Calculated properties

## PtSnS₂Te₂ [Pm]
r2SCAN0+SOC results
computed maximum gap around the Fermi energy: 1.103 eV
computed HOMO-LUMO gap: 1.103 eV

## Ti5In2Sn [I4/mmm], (100) surface, 10.3 Å film
r²SCAN results
mean nearest-neighbour distance: 2.876 Å
extent of the slab's atomic coordinates along the surface normal: 8.734 Å
closest atom–atom distance: 2.795 Å

## TaNb2MoS8 [P-6m2], neutral S vacancy (site 4 of 4), 48-atom cell
HSE12s results
net spin magnetisation per cell: 5.903 μB
maximum site-projected spin moment: 0.586 μB

## SnS [Cmc2₁]
r2SCAN+rVV10 results
average volume per atom: 24.7 Å^3/atom
measured: SnS (Pnma): volume = 24.19 Å³/atom (diffraction)

## Ti2WRu [P4/mmm], (110) surface, 4.3 Å film
HSE results
density of states N(E) averaged over approximately EF ± 0.2 eV: 0.822 states/eV per atom

## Al₂Te₂ClI [Cm], Al-site Ti (next to 1 Cl), 1 in 12
PBEsol+SOC results
net spin magnetisation per cell: 1.001 μB
maximum site-projected spin moment: 0.859 μB
maximum on-site orbital magnetic moment (absolute value): 0.007 μB

## ordered BaSe₀.₅Te₀.₅ [Pmmn], (100)-oriented surface, 11.9 Å film
BLYP results
valence band maximum below the vacuum level: 3.64 eV

## Na₃Sr₃Sb₂Bi [P6̄2m]
GGA-PBEsol results
K0: 30 GPa

## Ba₃Ge₄ [Immm], (010)-oriented surface, 5.0 Å film
HISS results
remark: doubtful: it includes the strain energy of another functional's geometry
surface energy per unit area: 0.74 J/m2

## TiZr₅HfN₇ [Cm], N-site B (site 6 of 7), 1 in 21
r²SCAN results
density of states N(E) averaged over approximately EF ± 0.4 eV: 0.321 states/eV per atom

## Y2Lu2S3O4 [Amm2]
HSE results
remark: doubtful: it includes the strain energy of another functional's geometry
enthalpy of mixing ΔH_mix from the Amm2 end members Y₄S₃O₄ and Lu₄S₃O₄: -3.031 meV atom⁻¹

## Nb₄Ta₂CN₅ [C2/m], neutral C-on-N antisite defect (next to 5 Nb and 1 Ta), 36-atom cell
OFR2 results
density of states N(E) averaged over approximately EF ± 0.4 eV: 0.308 states/eV per atom

## InCu₈ [I4/mmm], (110)-oriented surface, 11.0 Å film
GGA-PBEsol results
work function φ: 4.57 eV

## Ag₃Te₂ [P4̄2₁m]
HSE results
remark: doubtful: it includes the strain energy of another functional's geometry
formation enthalpy: -0.08 eV per atom

## GaCuSTe [Cc]
MACE-MPA-0 (machine-learned potential) results
Voigt–Reuss–Hill shear modulus: 23.60 GPa
VRH Young's modulus: 61.85 GPa
polycrystalline Poisson's ratio ν (Hill average): 0.311
polycrystalline longitudinal elastic wave velocity vl: 4.070 km s⁻¹
shear sound speed (polycrystalline): 2.134 km s⁻¹
Debye temperature from elastic constants: 248.2 K

## SrYAgSTe2 [Cmcm], (010) surface, 14.3 Å film
HISS results
EA: 2.16 eV

## SnIn₂Ag₂ [P4/mbm], (100)-oriented surface, 16.4 Å film
OFR2 results
remark: doubtful
density of states N(E) averaged over approximately EF ± 0.2 eV: 0.362 states/eV per atom

## NiFeB [Ima2]
r2SCAN+rVV10 results
magnetic moment: 0.89 μB per atom

## Sn₇CdO₈ [Pmm2], neutral H at an interstitial site, 32-atom cell
r2SCAN-L results
density of states N(E) averaged over approximately EF ± 0.4 eV: 0.086 states/eV per atom

## MgS₂ [Pa3̄], (001)-oriented surface, 9.1 Å film
GGA-PBEsol results
computed energy gap: 2.26 eV

## Cu₄TiMg [F4̄3m]
LDA results
density of states N(E) averaged over approximately EF ± 0.4 eV: 0.664 states/eV per atom

## α-UO₃ [P3̄m1]
rVV10+U results
computed energy gap: 1.78 eV
measured: UO3 (P-3m1): band gap = 2.26 eV (film, UV-vis spectroscopy)

## Nb4Si4Bi3Sb [I4mm]
r²SCAN results
formation enthalpy: -0.27 eV per atom

## Zn₂AgMg₄Sr [R3̄m], Ag-site Cd, 14.3% Cd
r²SCAN results
density of states N(E) averaged over approximately EF ± 0.4 eV: 0.410 states/eV per atom

## WMoS3Se, sheet
HISS results
remark: doubtful
valence band maximum below the vacuum level: 6.49 eV

## Au₃NaK₂C₆ [C2/m]
PET-OMat-S (machine-learned potential) results
average volume per atom: 22.9 Å^3/atom

## La4InTe3 [I4/mmm], Zn substituting for In, 1 in 4
rev-vdW-DF2 results
remark: doubtful: it includes the strain energy of another functional's geometry
substitution energy E_sub: 0.65 eV

## Mo₃TiS₂Se₆ [Cm]
r2SCAN+D3(BJ) results
density of states N(E) averaged over approximately EF ± 0.4 eV: 0.292 states/eV per atom

## ordered Zr₀.₅Ti₀.₅I₂ [Cm]
r2SCAN+D3(BJ) results
formation enthalpy: -1.18 eV per atom

## Y3Pd3ZnCd2 [Amm2]
GGA-PBEsol results
density of states N(E) averaged over approximately EF ± 0.4 eV: 0.663 states/eV per atom
enthalpy of mixing ΔH_mix from the P6̄2m end members YPdZn and YPdCd: -1.932 meV atom⁻¹

## Cd3SnTe4 [I-42m], neutral Cd vacancy (site 2 of 2), 32-atom cell, from the pure elements
HSE results
remark: doubtful: it includes the strain energy of another functional's geometry
ΔEf: 1.44 eV

## VZr₂CN₂ [P3m1], neutral vacancy on the C sublattice, 24-atom cell
GGA-PBEsol results
density of states N(E) averaged over approximately EF ± 0.4 eV: 0.405 states/eV per atom
net spin magnetisation per cell: 0.000 μB
maximum site-projected spin moment: 0.001 μB